clinopyroxene MgGeO$_3$, at 4.5 GPa / DFT (PBE) / conduction-band effective mass 0.36 m_0
Sn2GeSi (Pm) / DFT (PBE) / formation energy from the elements 0.11 eV/atom
Cr5NiTe6 (P-3m1) / PET-OMat-S (machine-learned potential) / volume 22.2 Å^3/atom
GeBi$_3$SbTe$_7$ (No. 156) / rev-vdW-DF2 / calculated minimum vertical band gap 0.359 eV
Cd2SSe (R3m), -2% biaxial strain in the (0001) plane / DFT (PBEsol) / E$_{strain}$ 6.687 meV per atom / avg. in-plane stress (+ = tension) -1.886 GPa
1T-HfSe$_2$ / CHGNet 0.3.0+D3(BJ) (machine-learned potential) (remark: without LO-TO splitting) / highest phonon wavenumber at q = 0 (without LO–TO splitting) 213 1/cm
YScB$_2$O$_6$ (No. 148), +3% biaxial strain in the (0001) plane / DFT (PBE) / lattice strain perpendicular to the (0001) planes -3.307 %
MgLaAlO$_4$ (No. 107) / MACE-MPA-0 (machine-learned potential) (remark: without LO-TO splitting) / highest phonon wavenumber at q = 0 (without LO–TO splitting) 809 1/cm
ThFe$_2$ (No. 227) / r2SCAN+rVV10 / volume 17.1 Å^3/atom [measured: ThFe2 (I4/mmm): volume 26.69 Å³/atom (diffraction)]
LiSbS$_3$ (No. 161) / PET-OMAD-S (machine-learned potential) / lowest zone-center optical phonon frequency (negative if imaginary) 97.28 1/cm
IrCoNiSi$_6$ (No. 107), +3% biaxial strain in the (001) plane / PW91 / DOS near E$_F$ (about ±0.2 eV) 0.289 states/eV per atom
LaZnSbS (No. 129), -4.5% biaxial strain in the (100) plane, other dimensions held / r2SCAN meta-GGA / DOS near E$_F$ (about ±0.2 eV) 0.092 states/eV per atom / E$_{strain}$ 33.39 meV per atom / avg. in-plane stress (+ = tension) -5.205 GPa
CoCu (No. 12) / r2SCAN meta-GGA / DOS near E$_F$ (about ±0.2 eV) 0.722 states/eV per atom / spin polarization near the Fermi level -65.32 % / maximum atom-resolved spin moment 1.946 Bohr magnetons
TaW2N3 (P-6m2), +2% biaxial strain in the (0001) plane / r2SCAN+rVV10 / DOS near E$_F$ (about ±0.2 eV) 0.403 states/eV per atom / E$_{strain}$ 16.64 meV per atom / avg. in-plane stress (+ = tension) 12.96 GPa
MnZnSe$_2$ (No. 160) / r2SCAN meta-GGA (remark: not the ground state) / net magnetization 1.25 μB per atom
rutile IrO$_2$, -1% uniaxial strain along [001] / DFT-LDA / lowest zone-center optical phonon frequency (negative if imaginary) 161.9 1/cm
LaScO$_3$ (No. 194), +2% uniaxial strain along [0001] / DFT (PBEsol) / volume 14.9 Å^3/atom [measured: unstrained LaScO3 (Pnma): volume 13.31 Å³/atom (diffraction)]
VInP2Br2 (P-6m2) / DFT (PBE) / DOS near E$_F$ (about ±0.2 eV) 0.580 states/eV per atom
TiMoN$_2$ (No. 166) / PET-OMAD-S (machine-learned potential) / lowest zone-center optical phonon frequency (negative if imaginary) -72.66 1/cm
Ni$_3$Sn$_4$ (No. 12), -3% biaxial strain in the (100) plane / DFT (PBEsol) / DOS near E$_F$ (about ±0.2 eV) 0.362 states/eV per atom / E$_{strain}$ 20.14 meV per atom / avg. in-plane stress (+ = tension) -6.216 GPa
Ba2TiRuO6 (Amm2) / DFT (PBE) / length of lattice vector a 8.106 Å / unit cell dimension b 5.685 Å / lattice parameter c 5.691 Å / ρ 6.580 g cm⁻³ / nearest-neighbor distance averaged over all atoms 2.137 Å / minimum first-shell coordination distance d$_{min}$ of Ba 2.820 Å
CdZn$_2$Sn (No. 216) / MACE-MPA-0 (machine-learned potential) / volume 21.5 Å^3/atom
MgB$_2$TiO$_6$ (No. 148) / HSE03 / calculated band-gap energy 4.43 eV
ferroelectric orthorhombic HfO$_2$, +2% biaxial strain in the (001) plane / SevenNet-0 (machine-learned potential) / E$_{strain}$ 11.26 meV per atom / avg. in-plane stress (+ = tension) 7.439 GPa
TiIr$_2$Al$_3$ (No. 164) / MACE-MPA-0 (machine-learned potential) / compression modulus 145 GPa
PdCd$_3$ (No. 221), -3% uniaxial strain along [001] / DFT (PBEsol) (remark: without LO-TO splitting) / highest phonon wavenumber at q = 0 (without LO–TO splitting) 163 1/cm
MnMoS$_3$ (No. 11) / MACE-MPA-0 (machine-learned potential) (remark: not the ground state) / lowest zone-center optical phonon frequency (negative if imaginary) 64.91 1/cm
Bi$_2$Te$_3$, two-dimensional crystal / HSE06 hybrid DFT / calculated minimum vertical band gap 1.828 eV
CrTiCN (R3m) / WC (remark: not the ground state) / DOS near E$_F$ (about ±0.2 eV) 0.741 states/eV per atom / Fermi velocity averaged over the Fermi surface 2.392 10⁵ m/s / spin polarization near the Fermi level 42.47 % / maximum atom-resolved spin moment 1.536 Bohr magnetons
KAlZr2O6 (Amm2) / r2SCAN meta-GGA / conduction-band effective mass 0.62 m_0
MnCo (No. 187), -3% uniaxial strain along [0001] / r2SCAN meta-GGA / length of lattice vector a 2.460 Å / lattice parameter c 3.797 Å / ρ 9.502 g cm⁻³ / nearest-neighbor distance averaged over all atoms 2.371 Å / minimum first-shell coordination distance d$_{min}$ of Mn 2.371 Å / longest Mn bond length in the first coordination shell 2.460 Å
Mn6PtNiN2 (P4/mmm), (001) plane strained biaxially by -2.4% / DFT-LDA / volume 9.5 Å^3/atom